Calculated properties

When Mg2SiGeO6 [#1] is calculated with PET-OMat-S (machine-learned potential), the average volume per atom is 11.3 Å3/atom.
When BaAl2HfO6 [#123] is calculated with GGA-PBEsol, the ΔH_f is -3.01 eV per atom.
When C3H5NSe2 [#2] is calculated with DFT-LDA, the theoretical band gap E_g is 2.47 eV.
We ran r2SCAN+D3(BJ) on N2O (dinitrogen oxide) [#62] ([001]–[100] shear strain: +2.25%) (remark: doubtful) and found that its directional harmonic mean hole mass ⟨1/m_h*⟩⁻¹ is 3.447 m_0.
When MgCdC2O6 (R-3) is measured, the volume is 10.30 Å³/atom (diffraction). We ran r²SCAN on dolomite-type MgCdC2O6 [R-3] and found that its average volume per atom is 10.3 Å3/atom.
When CdZrF6 (cadmium hexafluorozirconate) [#163] (ε_biax = -0.5% in the (0001) plane) is calculated with PET-MAD-S 1.6 (machine-learned potential), the strain-induced change in total energy is 0.066 meV per atom and the half-trace of the in-plane stress tensor (compression negative) is -0.136 GPa.
When He [Fm-3m] (at 4 GPa) is calculated with G0W0+BSE, the E_B of the lowest-lying direct exciton is 4.863 eV, the spectral position of the lowest-energy bright exciton is 23.72 eV and the n at 589 nm including e–h interaction is 1.154.
We ran PBE0 on CaSiF6 [R-3] (+2% uniaxial strain along [0001]) and found that its theoretical band gap E_g is 10.51 eV.